BaCaMnO4 (space group I4mm), uniaxial [001] strain of +0.5% by r²SCAN+rVV10 → max. atomic spin moment ms 2.546 μ_B
B5Al3PSb7 (space group Pmm2) by PET-OMAD-S (machine-learned potential) → K0 80 GPa
CoAuAgIn (space group I-4m2), under an applied pressure of 3 GPa by r²SCAN+rVV10 (remark: doubtful) → volume per atom 16.4 Å³ per atom
HfWO5 (space group C2/m) by DFT-r2SCAN → cell length a 7.713 Å, unit-cell edge length b 7.797 Å, c lattice constant 6.845 Å, density 7.460 g cm⁻³, average distance from each atom to its closest neighbor 1.885 Å, angle β between the conventional lattice vectors a and c 106.9 deg
Na2CoSe2 (space group Ibam), spins parallel by BEEF-vdW → density of states within about 0.4 eV of the Fermi energy 0.647 states/eV per atom, DOS spin polarization near EF -57.37 %, max. atomic spin moment ms 2.114 μ_B
C4H6O2 (space group Fdd2) by PBEsol+D3(BJ) → hole effective mass mh* harmonically averaged over directions 3.774 m_e
W2MoVTe8 (space group P3m1) by rev-vdW-DF2 → volume per atom 25.3 Å³ per atom
MoPt2 (space group P6/mmm) by RPA@PBEsol (remark: doubtful: it includes the strain energy of another functional's geometry) → heat of formation -0.23 eV/atom
BaIn (space group I4/mmm) by DFT-r2SCAN → volume per atom 37.5 Å³ per atom
Hg2Zn2STe3 (space group R3m) by DFT-HSE06 → theoretical Eg 0.41 eV
SrPbH2O2ClBr (space group P3m1), uniaxial [11-20] strain of -0.8% by DFT (LDA) → hole effective mass mh* harmonically averaged over directions 1.823 m_e, strain energy 0.153 meV per atom, uniaxial stress (+ tensile, − compressive) -0.344 GPa
Mn2CoSn (space group F-43m) by DFT-PBEsol (remark: doubtful) → density of states within about 0.2 eV of the Fermi energy 1.059 states/eV per atom, average Fermi velocity 1.019 10⁵ m/s, DOS spin polarization near EF 86.65 %, max. atomic spin moment ms 2.855 μ_B
AuIn2 (space group Fm-3m), +3% biaxial strain in the (110) plane by DFT-PBEsol → volume per atom 24.0 Å³ per atom; vs experiment: unstrained AuIn2 (Fm-3m): volume = 22.91 Å³/atom (diffraction)
Cd2Pb (space group Fm-3m) by DFT-r2SCAN → density 8.248 g cm⁻³, average distance from each atom to its closest neighbor 3.046 Å, cell length a 7.033 Å, ⟨d⟩ from the Cd site to its 4 NNs 3.046 Å
RhPdAs (space group P-62m), uniaxial [0001] strain of -1% by DFT-r2SCAN → volume per atom 14.8 Å³ per atom
RaSrBiSbO6 (space group F-43m) by DFT-PBEsol → lowest zone-center optical phonon frequency (negative if imaginary) -153.6 cm⁻¹, average high-frequency dielectric constant 5.332, mean long-wavelength refractive index 2.309, ne − no 0.000
Ca2SnI6 (space group R-3m) by r²SCAN+rVV10 (remark: doubtful) → hole effective mass mh* harmonically averaged over directions 1.828 m_e
CuGa2PS2 (space group I-4m2), uniaxial [001] strain of +3% by TM → volume per atom 19.1 Å³ per atom
Fe4IrAl5 (space group P4/mmm), +1.6% biaxial strain in the (001) plane by PET-OMat-S (machine-learned potential) → volume per atom 12.4 Å³ per atom
LiGa6Al (space group P4/mmm), under an applied pressure of 10 GPa by DFT-r2SCAN → density of states within about 0.2 eV of the Fermi energy 0.306 states/eV per atom
MgCd6ZnS8 (space group P-42m), at 4 GPa by GLLB-SC → hole effective mass mh* harmonically averaged over directions 0.467 m_e
Au2HgSiSe4 (space group Pmn21) by PET-OMAD-S (machine-learned potential) → K0 36 GPa
FeCo10Ni (space group Pmm2), under an applied pressure of 10 GPa by DFT-PBEsol → density of states within about 0.4 eV of the Fermi energy 1.081 states/eV per atom, DOS spin polarization near EF -29.53 %, max. atomic spin moment ms 2.258 μ_B
Hg3ZnS2Te2 (space group P3m1) by DFT-PBEsol → lowest zone-center optical phonon frequency (negative if imaginary) 16.08 cm⁻¹
Ir4CuNi3 (space group P-1) by DFT-r2SCAN → volume per atom 12.7 Å³ per atom
La2Rh2SiGeN2 (space group Imma), under an applied pressure of 7.5 GPa by DFT-r2SCAN → cell length a 5.564 Å, unit-cell edge length b 5.576 Å, c lattice constant 16.63 Å, density 7.884 g cm⁻³, average distance from each atom to its closest neighbor 2.080 Å, min. Si–1NN distance 1.751 Å
GaHfZr2N4 (space group P2/m) by DFT-HSE06 → volume per atom 11.3 Å³ per atom
Mn2Co4AlGe (space group P4/mmm) by WC → density of states within about 0.2 eV of the Fermi energy 0.393 states/eV per atom, DOS spin polarization near EF 94.53 %, max. atomic spin moment ms 2.739 μ_B
MnCo2Ge (space group Fm-3m), (001) in-plane biaxial strain of +0.8% by DFT-PBEsol → volume per atom 11.4 Å³ per atom
Ca2BiTaO6 (space group Fm-3m) by DFT-r2SCAN → average electron effective mass 0.62 m_e
Zn6TiO8 (space group Fm-3m) by SevenNet-0 (machine-learned potential) → K0 142 GPa
Ca2AgBiSe4 (space group P2/m) by DFT-PBEsol → heat of formation -1.06 eV/atom